Q: What does r²SCAN give for trigonal Hg₅ZnSe₅Te [P3, No. 143] (+3% equibiaxial strain in (0001))?
A: The a-axis lattice constant is 7.765 Å, the lattice parameter c is 6.982 Å, the ρ is 7.245 g cm⁻³, the mean nearest-neighbour distance is 2.637 Å, the smallest first-neighbour distance of zinc is 2.493 Å and the maximum first-shell Zn–neighbour separation r_max is 2.524 Å.

Q: What does r²SCAN give for high quartz (SiO₂) (uniaxially strained by -1.6% along [0001])?
A: The a-axis lattice constant is 5.096 Å, the lattice parameter c is 5.456 Å, the ρ is 2.440 g cm⁻³, the mean nearest-neighbour distance is 1.607 Å, the smallest first-neighbour distance of oxygen is 1.607 Å and the maximum first-shell O–neighbour separation r_max is 1.607 Å.
In experiments on unstrained SiO2 (high quartz (hexagonal, called α in source), P6222), the density is 2.533 g/cm³ (high-temperature form). In experiments on unstrained SiO2 (β-quartz, P6222), a = 5, c = 5.5 Å.

Q: What does HSE06+D3 give for In5GaSe6 [Cm] (+1% biaxial strain in the (001) plane)?
A: The a-axis lattice constant is 20.92 Å, the unit-cell edge length b is 4.017 Å, the lattice parameter c is 8.772 Å, the ρ is 5.225 g cm⁻³, the mean nearest-neighbour distance is 2.601 Å and the smallest first-neighbour distance of selenium is 2.470 Å.

Q: What does HSE give for orthorhombic Ba₂Sc₂O₅ (barium scandium oxide) [Pbam, No. 55]?
A: The a-axis lattice constant is 5.971 Å, the unit-cell edge length b is 11.82 Å, the lattice parameter c is 3.986 Å, the ρ is 5.251 g cm⁻³, the mean nearest-neighbour distance is 2.164 Å and the maximum first-shell Ba–neighbour separation r_max is 2.962 Å.

Q: What does r2SCAN+rVV10 give for beta-GeS2 [P21/c]?
A: The a-axis lattice constant is 6.725 Å, the unit-cell edge length b is 16.11 Å, the lattice parameter c is 11.44 Å, the ρ is 2.930 g cm⁻³, the mean nearest-neighbour distance is 2.220 Å and the lattice angle β of the conventional cell is 90.78 deg.
As measured, it has a = 6.695, b = 16.037, c = 11.423 Å (monoclinic layered, single crystal, 300 K, single-crystal X-ray diffraction, on the paper's own axes) and a density of 2.935 g/cm³ (α (high-temperature form)).

Q: What does r²SCAN give for Pb2SnS3 [Amm2]?
A: The a-axis lattice constant is 12.61 Å, the unit-cell edge length b is 4.139 Å, the lattice parameter c is 11.90 Å, the ρ is 6.727 g cm⁻³ and the mean nearest-neighbour distance is 2.648 Å.

Task: estimate the r²SCAN result for monoclinic Sc₄SeS₄ [C2/m, No. 12].
Answer: a-axis lattice constant 12.45 Å, unit-cell edge length b 3.716 Å, lattice parameter c 9.177 Å, ρ 3.502 g cm⁻³, mean nearest-neighbour distance 2.562 Å and lattice angle β of the conventional cell 120.2 deg

Q: What does r²SCAN give for monoclinic Pb₃CdSeTe₃ [Cm, No. 8] (+1% equibiaxial strain in (001))?
A: The a-axis lattice constant is 14.96 Å, the unit-cell edge length b is 4.486 Å, the lattice parameter c is 7.843 Å, the ρ is 7.618 g cm⁻³, the mean nearest-neighbour distance is 3.018 Å and the smallest first-neighbour distance of cadmium is 2.781 Å.

Q: What does r²SCAN give for tetragonal intermetallic V₃Ta₅ [P4/mmm, No. 123] (+2% equibiaxial strain in (001))?
A: The a-axis lattice constant is 3.250 Å, the lattice parameter c is 12.59 Å, the ρ is 13.21 g cm⁻³, the mean nearest-neighbour distance is 2.753 Å, the smallest first-neighbour distance of vanadium is 2.747 Å and the maximum first-shell V–neighbour separation r_max is 2.765 Å.

Q: What does r²SCAN give for rhombohedral LaLuSbBi [R3m, No. 160]?
A: The a-axis lattice constant is 4.516 Å, the lattice parameter c is 22.01 Å, the ρ is 8.258 g cm⁻³ and the mean nearest-neighbour distance is 3.141 Å.

Task: estimate the r²SCAN result for hexagonal CaSb (calcium antimonide) [P6₃/mmc, No. 194] (+1.5% equibiaxial strain in (0001)).
Answer: a-axis lattice constant 4.863 Å

Q: What does r2SCAN+rVV10 give for orthorhombic ZrSnTe₄ (zirconium tin telluride) [Cmc2₁, No. 36] (pressure: 1.5 GPa)?
A: The a-axis lattice constant is 4.045 Å, the unit-cell edge length b is 15.94 Å, the lattice parameter c is 11.34 Å, the ρ is 6.540 g cm⁻³, the mean nearest-neighbour distance is 2.825 Å and the average nearest-neighbor distance at the 4-coordinate Sn site is 2.865 Å.